Simulation summary

At the GW (G0W0@PBE) level, alpha-BiB3O6 (C2) shows a calculated smallest direct gap of 6.314 eV.
According to LDA, Ca1 O6 Sn2 Sr1 (Imm2) has a calculated smallest direct gap of 2.456 eV.
According to HSE06@PBE, O6 Pt1 S1 Sr2 (C2/m) has a calculated smallest direct gap of 4.053 eV.
In experiments on Bi2O3 (P-421c), the band gap is 2.58 eV (β, tetragonal). At the HSE06@PBE level, β-bismuth trioxide shows a calculated smallest direct gap of 2.489 eV.
Experiment gives PbHfO3 (perovskite, Pbam) at ambient pressure a band gap of 3.4 eV (optical measurement). According to PBE0@PBE, cubic PbHfO3 (Pm-3m) (at 3 GPa) has a calculated smallest direct gap of 4.206 eV.
At the GW (G0W0@PBE) level, Al1 N3 Sc2 (I4/mmm) shows a calculated smallest direct gap of 1.524 eV.
At the PBE level, a sheet of YGe2SbS5 shows a calculated smallest direct gap of 0.916 eV.
According to HSEsol, In1 O3 Sc1 (C2/m) (at 2.5 GPa) has a calculated smallest direct gap of 4.636 eV.
According to HSE06, a sheet of GeSSe (on the lattice of SnSSe) has a calculated smallest direct gap of 1.351 eV.
According to HSE06, Ge1 Ti1 (F4̄3m) has a calculated smallest direct gap of 0.719 eV.
At the HSE06+SOC level, a nanosheet of Hf1 S1 Se1 shows a calculated smallest direct gap of 2.285 eV.
According to PBEsol, Hf2 K1 O6 Y1 (P4/mmm) has a calculated smallest direct gap of 3.424 eV.
According to PBEsol, Cs1 H2 K1 (R3̄m) (on the lattice of CsRbH2) has a calculated smallest direct gap of 2.452 eV.
At the PBEsol0 level, La1 Li1 O6 Ti2 (I4̄2m) shows a calculated smallest direct gap of 4.281 eV.
At the PBE level, Zr2N2O (P21/m) (started as P21/m) shows a calculated smallest direct gap of 1.576 eV.
According to HSE06@PBE, Mo4 S1 Se3 Te4 (Pm) (-2.4% uniaxial strain along [010]) has a calculated smallest direct gap of 1.332 eV.